First-principles data

triclinic lithium indium nitride (Li6InN3) (P-1, triclinic); r2SCANh; calculated bandgap energy: 2.5 eV
La2NiSn6 (Fm-3m); r²SCAN; calculated bandgap energy: 0.0 eV
tetragonal potassium sodium oxide (KNaO) (P4/nmm, tetragonal); r²SCAN; calculated bandgap energy: 3.0 eV
In7GaAl8As16 (P-4); HSE06; calculated bandgap energy: 1.6 eV
trigonal Bi15MoAs8S12 (P3m1, trigonal); HSE06; calculated bandgap energy: 0.7 eV
tetragonal barium scandium ruthenium germanide (BaSc4Ru3Ge) (P4/nmm, tetragonal); r²SCAN; calculated bandgap energy: 0.0 eV
tetragonal Li2ZnSiTe4 (I-4, tetragonal); HSE06; calculated bandgap energy: 2.5 eV
hexagonal zinc beryllium telluride (ZnBe3Te4) (P63mc, hexagonal); r²SCAN; calculated bandgap energy: 2.1 eV
orthorhombic nickel copper zinc germanide (Ni2Cu2Zn3Ge) (Pmmn, orthorhombic); HSE06; calculated bandgap energy: 0.0 eV
cubic potassium bismuth selenide (K3BiSe3) (P213, cubic); an optimally tuned hybrid with spin-orbit coupling; calculated bandgap energy: 3.1 eV
orthorhombic cadmium beryllium selenide (Cd2BeSe3) (Cmc21, orthorhombic); r2SCAN+rVV10; calculated bandgap energy: 1.9 eV
rhombohedral magnesium beryllium oxide (Mg15BeO16) (R3m, rhombohedral); r2SCAN0; calculated bandgap energy: 7.8 eV
PbSc2O4 (Pnma); r²SCAN; calculated bandgap energy: 2.9 eV
CsHg2AuSi2Te6 (P-1); r2SCAN+rVV10; calculated bandgap energy: 1.0 eV
rhombohedral lutetium yttrium oxide (LuYO3) (R-3, rhombohedral); HSE06+D3; calculated bandgap energy: 6.1 eV
triclinic scandium molybdenum technetium oxide (Sc17Mo3TcO36) (P1, triclinic); HSE06; calculated bandgap energy: 1.6 eV
orthorhombic sodium lithium calcium bromide (NaLiCaBr4) (Pnma, orthorhombic); r²SCAN; calculated bandgap energy: 5.3 eV
orthorhombic Ca10As2S7 (Cmc21, orthorhombic); HSE06; calculated bandgap energy: 1.4 eV
monoclinic WSeS (C2/m, monoclinic); r2SCAN+rVV10; calculated bandgap energy: 1.1 eV; vs observed: WSeS (P3m1): optical gap 1.9 eV (film, 1 layer, 0 K, photoluminescence)
orthorhombic ordered HfPtSn0.5Ge0.5 (Pmn21, orthorhombic); HSE06; calculated bandgap energy: 0.0 eV
hexagonal DyPdIn intermetallic (P-62m, hexagonal); r²SCAN (remark: 4f levels left out); calculated bandgap energy: 0.0 eV
orthorhombic potassium gallium tantalum telluride (KGaTa4Te4) (Immm, orthorhombic); HSE06; calculated bandgap energy: 0.0 eV
tetragonal Ti2O3S (P4/nmm, tetragonal); HSE06; calculated bandgap energy: 1.7 eV
monoclinic Pb2As2O7 (C2, monoclinic); G0W0 with spin-orbit coupling; calculated bandgap energy: 4.2 eV
hexagonal CsBa2PCl2 (P63/mmc, hexagonal); HSE06; calculated bandgap energy: 2.0 eV
KTmZrSe4 (P2/c); HSE06 (remark: 4f levels left out); calculated bandgap energy: 1.9 eV
monoclinic K2Dy2Cu4Sc2S9 (C2/m, monoclinic); DD-RSH-CAM (remark: 4f levels left out); calculated bandgap energy: 2.0 eV
orthorhombic K3(N3)S (Pnma, orthorhombic); HSE06; calculated bandgap energy: 2.6 eV
Cs2Li2SeS (P4/nmm); HSE06; calculated bandgap energy: 3.5 eV
Ag2CdSnSe2S2 (P2/m); HSE06; calculated bandgap energy: 0.0 eV
gallium nitride (GaN); r²SCAN; calculated bandgap energy: 2.3 eV; vs observed: band gap 3.5 eV (bulk)
monoclinic mercury cadmium sulfide (Hg2CdS3) (Cc, monoclinic); r2SCAN+rVV10; calculated bandgap energy: 0.3 eV